Calculated properties

r²SCAN gives α-AlLi3H6 a formation energy from the elements of -0.3 eV atom⁻¹. In experiments on AlLi3H6 (R-3), the formation enthalpy is -311 kJ/mol (most negative of the experimental literature values in a review).
r²SCAN predicts that the Co3Te8 (10-11) surface (R-3, No. 148) has a surface energy γ of 0.4 J/m^2.
the study of a defect (r2SCAN, along one configuration coordinate) gives the Bi_Ge defect in GaGeO3 (P-31m, No. 162) a FWHM of the defect emission band at 300 K of 0.61 eV and a defect Huang-Rhys factor S of 15.1.
r²SCAN gives GeVO2 (R-3m, No. 166) a largest atomic magnetic moment of 1.39 μ_B, a magnetisation μ_0M of 0.00 T and a magnitude of the spin polarization at the Fermi level of 0.00 %.
r2SCAN+U gives SrV3O7 (Pmmn) a computed direct gap E_g^dir of 2.21 eV and a computed fundamental gap including spin–orbit effects of 2.18 eV.
r2SCAN+rVV10 gives BiPd2BaSb (P21/m, No. 11) a volumetric mass density of 9.04 g/cm^3, an energy relative to competing phases of -13 meV per atom, a cohesive energy of 4.10 eV atom⁻¹ and a D(E_F) of 0.48 per eV per atom.
r2SCANh gives the neutral V_O defect in TaMnO4 (P-1, No. 2) a change in total supercell magnetisation on introducing a vacancy of 2 μ_B.
r²SCAN predicts that inverse spinel SnZn2O4 (Imma, No. 74) has a formation energy from the elements of -1.7 eV atom⁻¹.
r²SCAN gives the (130) surface of SrMg5Al2 (Immm) a surface energy γ of 0.8 J/m^2.
r²SCAN predicts that the neutral V_N defect in NbMgN2 (P63/mmc, No. 194) has a change in total supercell magnetisation on introducing a vacancy of 1.53 μ_B.
r2SCAN+U gives Mo4Lu2O15 (P21/c, No. 14) a formation energy from the elements of -2.5 eV atom⁻¹.
r²SCAN gives AlFeMn (P-3m1, No. 164) (NM calculation) a cell volume per atom of 11 Å³/atom.
G0W0 with spin-orbit coupling gives NaNb2O8As (P21/c, No. 14) a computed band-gap energy of 4.9 eV.
TASK predicts that huntite-type YGa3B4O12 (R32, No. 155) has a computed energy difference ΔE_g between the smallest direct and fundamental band gaps in TASK of 0.16 eV.
r²SCAN predicts that PdHfGe (P21/m, No. 11) has a formation energy from the elements of -0.9 eV atom⁻¹.
r2SCAN+rVV10 gives CdMg3Se4 (Pm-3m, No. 221) a cell volume per atom of 21 Å³/atom.
r²SCAN predicts that HfZrO4 (P-4m2) has a shear modulus of 63 GPa and an E of 171 GPa.
r²SCAN gives the (131) surface of BaLu2O4 (Cmcm) a surface energy γ of 1.0 J/m^2.
r²SCAN gives DyCsSiS4 (P212121, No. 19) a formation energy from the elements of -1.7 eV atom⁻¹.
HSE06 gives CuCdGaS3 (Cc) (carriers: holes) a smallest principal hole effective mass (HSE06) of 0.37 m_0, a m_h* in the heaviest direction (HSE06) of 3.29 m_0, an assured m*_DOS,h (HSE06) of 1.27 m_0, a valence-band N_v*K* at the HSE06 level of 1.8, an assured valence-band Fermi surface complexity factor N_v*K* from HSE06 of 1.8 and a min[E_VB1(k) − E_VB2(k)] for the top two valence bands near the VBM (HSE06) of 0.17 eV.
r²SCAN predicts that indium dissolved at low concentration in C54-TiSi2 has a solution energy of In on the Si site of 1.76 eV, an E_sol(In_Si) at the solubility limit of 1.76 eV, a misfit volume of substitutional indium on the silicon sublattice of 11.0 Å³ and a solute–vacancy binding energy of In substituting for Si of 0.90 eV.
RPBE predicts that the Hf2Sb3Te (001) surface (P4mm, No. 99) has a ΔE_OH* (RPBE) of -0.56 eV.
HSE06 predicts that SnIn2Se4 (Fddd, No. 70) has a computed direct gap E_g^dir of 1.93 eV and a computed fundamental gap including spin–orbit effects of 1.77 eV.
r2SCAN+rVV10 predicts that Ga4SnSb2Te (I-42m) has an elongation of the Wulff shape of 1.03, a flatness of the minimum-surface-energy crystal shape of 1, a fractional area of the dominant set of symmetry-equivalent faces on the Wulff polyhedron of 34 %, an area-weighted mean surface energy from the Wulff construction of 0.69 J/m^2, a ΔE_f (5 nm particle) of -0.030 eV atom⁻¹ and a degree of sphericity of the equilibrium crystal habit of 0.96.
r²SCAN predicts that the (110) surface of ZnGa2GeN4 (Pmn21) has a surface energy γ of 1.7 J/m^2.
r2SCAN+rVV10 gives In2TeS2 (I41md, No. 109) a shear modulus of 13 GPa and an E of 33 GPa.
r2SCAN+rVV10 gives NbGdSrBaO6 (P21, No. 4) (remark: the magnetic order is undecided) a net magnetic moment μ of 0.7 Bohr magnetons per atom.
r2SCAN+rVV10 predicts that Be5Te3Se2 (C2, No. 5) has a shear modulus of 48 GPa and an E of 116 GPa.
r²SCAN gives CeRuPN (P4/nmm) a B_0 of 112 GPa.
G0W0@r2SCAN gives MoMg3N4 (Pmn21, No. 31) (start: r²SCAN) a min. E_g^dir (G0W0, r2SCAN start) of 4.89 eV and a difference between the direct and fundamental band gaps (G0W0 from r2SCAN) of 0.07 eV.
r2SCAN+rVV10 predicts that InScSe2 (R-3m, No. 166) has a volumetric mass density of 5.27 g/cm^3, an energy relative to competing phases of 36 meV per atom and a cohesive energy of 4.43 eV atom⁻¹.
r²SCAN gives the Ga4CoGd2Ge2 (114) surface (I4/mmm, No. 139) a WF of 4.2 eV.